Calculated properties

According to GW (G₀W₀@PBEsol), CSi in No. 187 (-2% [1-100] uniaxial strain) has a calculated band gap of 2.57 eV. As measured, unstrained CSi (6H, P63mc) has a band gap of 3.0 eV (298 K).
At the DFT-LDA level, PtAg3Sn4 in P2/m shows a volume of 21.5 Å³ per atom.
At the DFT (PBE) level, KLaO6Ti2 in No. 121 ((001) in-plane biaxial strain of +1.6%) shows a volume of 12.4 Å³ per atom.
According to PET-MAD-S 1.6 (machine-learned potential), TaNb2CN2 in C2 has a formation energy of -1.10 eV per atom.
At the WC level, NZr in No. 194 shows a density of states within about 0.2 eV of the Fermi level of 0.275 states/eV per atom.
At the PET-OMAD-S (machine-learned potential) level, a free-standing 2D crystal of S2Zr shows a lowest optical phonon at the zone centre (negative if imaginary) of 149.9 cm⁻¹.
According to DFT (PBEsol), Ag3Pd in No. 187 has an elastic Debye temperature of 264.0 K.
At the PBE+U level, CaFeV3O10 in P-1 shows a volume of 13.5 Å³ per atom.
At the rev-vdW-DF2 level, O6PbSrTi2 in No. 123 shows a calculated band gap of 1.84 eV. As measured, Pb0.5Sr0.5TiO3 (alloy) has an optical gap of 3.55 eV (film).
According to DFT (PBE), Zn2HgSTe2 in P3m1 has a lowest optical phonon at the zone centre (negative if imaginary) of 23.04 cm⁻¹.
At the DFT (PBE) level, Ba3O9PbTi2 in No. 38 (at 16 gigapascals) shows a lattice constant a of 4.019 Å, a lattice constant b of 16.95 Å, a lattice constant c of 5.645 Å, a density of 7.418 g/cm³, a mean distance to the nearest neighbour of 2.109 Å and a shortest distance from Pb to its first shell of neighbours of 2.009 Å.
At the WC level, I3In4Sb3 in No. 10 ((001) in-plane biaxial strain of -0.75%) shows a density of states at the Fermi level of 0.350 states/eV per atom, an energy relative to the unstrained cell of 0.460 meV/atom and a mean in-plane stress, positive in tension of -0.348 GPa.
According to DFT (PBE), AlAuMn2 in No. 47 ((001) in-plane biaxial strain of +0.75%) has a magnetic moment of 1.58 μB per atom.
According to r2SCAN meta-GGA, Ni2Ge in P63/mmc (at 20 GPa) has a lattice constant a of 3.884 Å, a lattice constant c of 4.864 Å, a density of 9.928 g/cm³, a mean distance to the nearest neighbour of 2.306 Å, a shortest distance from Ni to its first shell of neighbours of 2.243 Å and a longest distance from Ni to its first shell of neighbours of 2.551 Å. Measurements on Ni2Ge (B8_1, P63/mmc) at ambient pressure find a = 3.934, c = 5.056 Å.
At the DFT (PBE) level, Al5GaIn2N8 in No. 156 shows a lattice constant a of 3.241 Å, a lattice constant c of 21.19 Å, a density of 4.705 g/cm³, a mean distance to the nearest neighbour of 1.934 Å, a shortest distance from Ga to its first shell of neighbours of 1.947 Å and a longest distance from Ga to its first shell of neighbours of 1.980 Å.
At the DFT (PBE) level, B2In2Ir5Mn in No. 127 shows a calculated gap between filled and empty bands at the mesh's k-points, which can be wider than the band gap (0 if under 0.1 eV) of 0.00 eV.
At the DFT (PBEsol) level, AlHO2 in No. 160 shows a density of 3.209 g/cm³, a mean distance to the nearest neighbour of 1.361 Å, a lattice constant a of 2.858 Å, a lattice constant c of 13.16 Å and a mean distance from the Al site to its 6 nearest neighbours of 1.913 Å. In experiments on AlHO2 (diaspore, α, Pnma), the density is 3400 kg/m³ (298 K).
At the DFT (PBEsol) level, Ga3Ta2 in No. 83 shows a formation energy of -0.19 eV per atom.
According to GFN1-xTB (tight binding), B6N5P in Cm (-2.4% biaxial strain in the (001) plane) has a volume of 6.6 Å³ per atom.
According to DFT (PBE), AsGeHgN in No. 156 (at the lattice parameters of HgSiNAs) has a mean distance to the nearest neighbour of 2.095 Å and a mean distance from the Ge site to its first shell of neighbours of 1.816 Å.
According to DFT (PBEsol), C5NNb2Ta2V2 in No. 6 has a shortest distance from Nb to its first shell of neighbours of 2.142 Å and a longest distance from Nb to its first shell of neighbours of 2.173 Å.
At the LDA (VWN) level, beta-N4Si3 shows a calculated band gap of 4.08 eV. In the lab, N4Si3 (amorphous) shows a band gap of 5.0 eV (298 K).
According to PBE0, Al3GaO6 in No. 146 has a calculated band gap of 7.48 eV. Measurements on Al3GaO6 (alloy, R-3c) find a band gap of 7.88 eV (film, XPS energy-loss onset).
According to DFT-LDA, antiperovskite Cr3GaN in Pm-3m (-1.5% uniaxial strain along [111]) has a volume of 10.5 Å³ per atom.
According to LDA (VWN), Cs2TlGaCl6 in Fm-3m has a calculated smallest direct gap of 2.743 eV.
According to HSE06@PBE, a free-standing 2D crystal of BSb has a calculated smallest direct gap of 0.553 eV.
According to DFT (PBE), Al4Pt3 in No. 12 (remark: doubtful: it relaxed to a cell whose proportions differ from the given one's by over 8%) has a volume of 17.8 Å³ per atom.
According to WC, a free-standing 2D crystal of OSn (uniaxially strained in-plane by +4%, normal to a shortest lattice vector) has a calculated smallest direct gap of 2.675 eV.
At the DFT (PBE) level, As2In5P3 in No. 119 shows an elastic constant C44 of 37.25 GPa, a Poisson's ratio (Hill average) of 0.278, a Vickers hardness (empirical estimate) of 4.284 GPa, a longitudinal speed of sound in a polycrystal of 4.338 km/s, a transverse speed of sound in a polycrystal of 2.406 km/s and an elastic Debye temperature of 263.8 K.
According to HSE03, defect chalcopyrite Al2CdS4 in No. 82 has a calculated smallest direct gap of 3.679 eV. Experiment gives it a band gap of 4.2 eV (tetragonal, approximate).
According to MACE-MPA-0 (machine-learned potential), GePtTa in No. 129 has a volume of 17.2 Å³ per atom.
According to PBE+rVV10L, a free-standing 2D crystal of MoS6W2 (+4.8% uniaxial strain along the shortest lattice vector, other dimensions fixed) has an ionization energy of 5.71 eV.